orthorhombic Sr2Si (Pnma)
functional: GGA-PBE
lattice constant a: 8.129 Å
lattice constant b: 5.151 Å
lattice constant c: 9.608 Å
density: 3.357 g/cm³
mean distance to the nearest neighbour: 3.208 Å
shortest distance between two atoms: 3.183 Å
experiment: a = 8.11, b = 5.15, c = 9.54 Å (diffraction, on the paper's own axes)